compound, symmetry, experiment, functional, result
monoclinic Ni5O8 (nickel oxide), "C2/m, no. 12", -, r2SCAN+U, calculated least direct gap 1.30 eV
monoclinic Fr4S5Sb2, "P2/c, no. 13", -, r2SCAN+rVV10, calculated least direct gap 2.77 eV
monoclinic LiScZrO4 (lithium scandium zirconium oxide), "P2/c, no. 13", -, HSE, calculated least direct gap 5.78 eV
orthorhombic barium thorate, "Imma, no. 74", BaThO3 (phase not stated): density 7.66 g/cm³ (given as specific gravity), HSE, calculated least direct gap 5.12 eV; density 7.61 g/cm³
FeO, C2/m, -, r2SCAN+U, calculated least direct gap 1.73 eV
monoclinic CsTlLu2Se4 (cesium thallium lutetium selenide), "P2/m, no. 10", -, HSEsol, calculated least direct gap 2.57 eV; density 7.23 g/cm³; energy above competing phases 11 meV/atom
monoclinic hafnium oxide, "C2/c, no. 15", "HfO2 (monoclinic, P21/c): smallest direct gap 5.61 eV (powder, 300 K, diffuse reflectance); HfO2 (phase not stated): density 10.108 g/cm³ (X-ray diffraction)", HSE, calculated least direct gap 6.07 eV; density 10.15 g/cm³
tetragonal Br2Cs2GeI4, "I4/mmm, no. 139", -, HSE, calculated least direct gap 0.29 eV
KFeTe2, I-4m2, -, r2SCAN+rVV10, calculated least direct gap 0.60 eV
orthorhombic K2MgBr4 (potassium magnesium bromide), "Cmmm, no. 65", -, HSE, calculated least direct gap 5.15 eV
orthorhombic Cs3ReO5 (cesium rhenium oxide), "Cmcm, no. 63", -, HSE, calculated least direct gap 4.12 eV
orthorhombic BaCuFeSe3 (barium copper iron selenide), "C222_1, no. 20", -, r²SCAN, calculated least direct gap 1.11 eV